DFT results

Compound & Symmetry & System & Functional & V/N [Å³/atom] & lab value \\
\hline
Bi2O2Te & I4/mmm & +3% uniaxial strain along [001] & PET-MAD-S 1.6 (machine-learned potential) & 20.7 & - \\
Ga3NAs2 & P3m1 & - & r²SCAN & 18.8 & - \\
Mg4Bi & P-3m1 & - & BEEF-vdW & 25.5 & - \\
PdSe & P42/mmc & at 6 GPa & GGA-PBEsol & 20.0 & PdSe (P42/mbc) at ambient pressure: volume = 19.50 Å³/atom (153 K, diffraction) \\